At the LDA level, the neutral Li interstitial in silicon (32-atom cell, from the pure elements) shows an energy of formation of 0.08 eV. At the PBE level, gamma′-WCo₃ shows an average volume per atom of 11.6 A^3/atom. Measurements on WCo3 (P63/mmc) find a volume of 11.69 Å³/atom (diffraction). According to r2SCAN, the (11-20) surface of IrPtAu2 in P-6m2 (8.3 Å film) has a work function Φ of 5.07 eV. At the rVV10 level, a 2D sheet of CdCl2-type cobalt chloride in R-3m, no. 166 (1 layer) shows a mean nearest-neighbor separation of 2.456 Å, a thickness excluding van der Waals radii of 2.690 Å and a unit-cell parameter a of 3.559 Å.